Calculated properties

| compound | symmetry | system | method | remark | cell volume per atom [Å³ per atom] | experiment |
|---|---|---|---|---|---|---|
| Ca4Mn2O7 | Cmce | - | PBE+U | - | 12.9 | - |
| beta-tridymite SiO2 | P63/mmc | -2% biaxial strain in the (11-20) plane | PET-OMAD-S (machine-learned potential) | - | 16.8 | unstrained SiO2 (P63/mmc): volume 15.23 Å³/atom (diffraction) |
| Ba10N5ClBr4 | R-3m | +0.75% uniaxial strain along [11-20] | DFT (PBEsol) | - | 28.5 | - |
| Ag6InSn | P4/mmm | - | LAK | - | 20.7 | - |
| CSi2 | C2/m | -1.6% biaxial strain in the (100) plane | CHGNet 0.3.0 (machine-learned potential) | - | 13.0 | - |
| LiMg2Pt | Fm-3m | +1% biaxial strain in the (001) plane | DFT (PBE) | - | 16.9 | - |
| Cr2O3 | R-3c | - | DFT (PBEsol) | - | 9.3 | volume 9.64 Å³/atom (diffraction) |
| SnSi5 | Imm2 | (001) biaxial strain, ε = -2% | DFT (PBEsol) | - | 21.6 | - |
| Ge5SiN8 | Pm | - | PET-OMAD-S (machine-learned potential) | - | 12.0 | - |
| PtPdNi2Si4 | Pm | - | DFT-LDA | - | 13.0 | - |
| Ca2TiSnO6 | Pmm2 | P = 16 GPa | rigid-ion Morse (force field) | doubtful | 11.3 | - |
| La3NbO7 | Cmcm | uniaxial strain ε = -1.2% along [100] | r2SCAN meta-GGA | - | 14.9 | unstrained La3NbO7 (Cmcm): volume 15.01 Å³/atom (diffraction) |
| Sr2SnTiO6 | P4/mmm | P4mm starting geometry | rigid-ion Morse (force field) | - | 12.8 | - |
| W3Ta4 | R-3m | - | r2SCAN meta-GGA | - | 17.6 | - |
| SnGe3Se4 | C2/m | (001) biaxial strain, ε = +1% | DFT (PBEsol) | - | 22.9 | - |
| TaRuCoAl | P4mm | - | MACE-MPA-0 (machine-learned potential) | - | 14.0 | - |